First-principles data

According to DFT-PBEsol, Ti6Ga2C (space group P4/mmm) (-1% uniaxial strain along [001]) (remark: without LO-TO splitting) has a highest-frequency Γ mode without LO–TO splitting of 716 cm⁻¹. According to DFT-r2SCAN, Al₃As₂Sb (space group P3m1) (biaxially strained by +1% in the (0001) plane) (remark: without LO-TO splitting) has a highest-frequency Γ mode without LO–TO splitting of 370 cm⁻¹. According to DFT-r2SCAN, ordered Cd₀.₅Zn₀.₅S₀.₅Se₀.₅ (space group P3m1) has a lattice constant a of 4.073 Å, a lattice constant c of 20.09 Å, a density ρ of 4.985 g/cc and a mean nearest-neighbour (NN) spacing of 2.441 Å. At the DFT-HSE06 level, chalcopyrite CuInTe₂ (biaxially strained by -0.5% in the (110) plane) shows a volume of 30 Å3/atom. In experiments on unstrained CuInTe2 (I-42d), the volume is 29.33 Å³/atom (diffraction). According to DFT-PBEsol, K₆H₄IBr (space group C2/m) (remark: doubtful) has an average electron effective mass of 0.58 m_e. At the DFT-HSE06 level, Ge3S2Se4 (space group P-3m1) (remark: doubtful: it includes the strain energy of another functional's geometry) shows a formation enthalpy of -0.1 eV atom⁻¹. At the DFT-PBEsol level, K₂TlTaSe₄ (space group I-42m) (biaxially strained by -2.4% in the (001) plane) (remark: without LO-TO splitting) shows a highest-frequency Γ mode without LO–TO splitting of 271 cm⁻¹. At the DFT-PBEsol level, FeSi-type PtAl (biaxially strained by +0.8% in the (111) plane) shows a DOS within ~0.2 eV of EF of 0.206 states/eV per atom, a strain energy of 1.780 meV per atom and an average of the two in-plane principal stresses (tension taken as positive) of 2.406 GPa. At the DFT-PBEsol level, Zn4TaNbN6 (space group C2) shows a B0 of 167 GPa. At the DFT-r2SCAN level, Y2SbTe (space group C2/m) shows a lattice constant a of 6.192 Å, a unit cell dimension b of 6.177 Å, a lattice constant c of 6.180 Å, a density ρ of 6.002 g/cc, a mean nearest-neighbour (NN) spacing of 3.088 Å and an average bond length from Te to its 6 closest atoms of 3.091 Å. At the DFT-PBEsol level, Hf₂TiGeO₈ (space group C222) shows a volume of 12 Å3/atom. At the GW (G₀W₀@r²SCAN) level, ZnGaAlSe₃Te (space group P1) shows a computed lowest direct bandgap of 2.959 eV. According to HLE17, ordered Hg₀.₅Cd₀.₅Se (space group Pmc2₁) has a computed band gap of 0.6 eV. According to DFT-PBEsol, Ta₃ZrVN₅ (space group P3m1) (cell parameters taken from Ta₃NbVN₅) has an ab-plane electron-phonon resistivity at 300 K of 17.19 μΩ-cm, an e-ph resistivity at 300 K (I ∥ c) of 108.5 μΩ-cm, a λep of 0.217 and an electron mean free path (EMFP) at 300 K of 16.18 nm. At the DFT-HSE06 level, MAX-phase Hf₂SnN shows a formation enthalpy of -1.0 eV atom⁻¹. At the DFT-PBEsol level, Ti₃Sn (space group I4/mmm) (remark: doubtful) shows an ωp ∥ c of 2.990 eV and a ρλ along the c-axis of 13.56 10⁻¹⁶ Ω m². At the M05 level, GeSi₂ (space group I-4m2) shows a computed lowest direct bandgap of 2.048 eV. According to DFT-PBEsol, HfRu₄Pt (space group F-43m) (cell parameters taken from HfCo₄Pt) (remark: without LO-TO splitting) has a highest-frequency Γ mode without LO–TO splitting of 491 cm⁻¹. According to r²SCAN+D4, KAgCdSe2 (space group P2/c) has a computed band gap of 2.0 eV. At the PET-OMAD-S (machine-learned potential) level, InYAuAg (space group F-43m) (remark: without LO-TO splitting) shows a highest-frequency Γ mode without LO–TO splitting of 159 cm⁻¹. According to DFT-HSE06, BeAg₂SnTe₄ (space group I-42m) (sheared by +1.5% between the [100] and [001] axes) (remark: doubtful) has a computed lowest direct bandgap of 0.363 eV. According to DFT-PBEsol, TaRhNi₂ (space group I4/mmm) has a computed band gap of 0.0 eV. According to DFT-HSE06, BaGe2I6 (space group R-3m) has a computed lowest direct bandgap of 2.718 eV. According to DFT-HSE06, Ti₂Ir₃Al (space group P4/mmm) (remark: without LO-TO splitting) has a highest-frequency Γ mode without LO–TO splitting of 388 cm⁻¹. According to PET-OMAD-S (machine-learned potential), Sc₃ZnIn₃Si₂ (space group P-62m) has a G_Hill of 38.60 GPa, a VRH Young's modulus of 100.1 GPa, an elastic constant C11 of 135.4 GPa, an elastic constant C12 of 67.79 GPa, an elastic constant C13 of 50.17 GPa and an elastic constant C33 of 134.6 GPa. At the DFT-r2SCAN level, SrAg₆F₈ (space group R-3) (-1.5% [1-100] uniaxial strain) (remark: doubtful: the cell may not be fully relaxed) shows a min. optical phonon freq. at Γ (imag. as negative) of 28.06 cm⁻¹ and a ⟨ε∞⟩ of 3.395. At the r²SCAN+rVV10 level, Ni₆BSi₂ (space group P-62m) shows a computed band gap of 0.0 eV. At the AM05 level, WC-type NbN (space group P-6m2) (sheared by +4.5% between the [11-20] and [1-100] axes) (remark: doubtful) shows a polarization-averaged intraband plasma energy of 2.026 eV. In the lab, NbN (Fm-3m) shows a plasma energy of 10.6 eV (film, ellipsometry). At the DFT-r2SCAN level, TiSi₃C₄ (space group R3m) shows a formation enthalpy of -0.3 eV atom⁻¹. According to DFT (LDA), GeSi4 (space group C2/m) has a formation enthalpy of 0.0 eV atom⁻¹. At the DFT-PBEsol level, Sc₂S₃ (space group Immm) shows a G_Hill of 38.86 GPa, a VRH Young's modulus of 96.49 GPa, a Poisson's ratio (Voigt–Reuss–Hill average) of 0.241, a longitudinal sound speed in the polycrystalline material of 6.193 km/s and a transverse elastic wave velocity in the polycrystal of 3.616 km/s. At the DFT-PBEsol level, TaRuCoCu (space group F-43m) shows a DOS within ~0.2 eV of EF of 1.301 states/eV per atom, an avg. Fermi velocity vF of 2.171 10⁵ m/s, a G_Hill of 56.30 GPa, a VRH Young's modulus of 156.9 GPa, an elastic constant C11 of 269.4 GPa and an elastic constant C12 of 233.0 GPa.